DFT results

Q: What does PBE give for Na2S [P-62m]?
A: The heat of formation is -1.04 eV/atom.
In experiments on Na2S (Fm-3m), the formation enthalpy is -365 kJ/mol (298 K, thermochemical tables).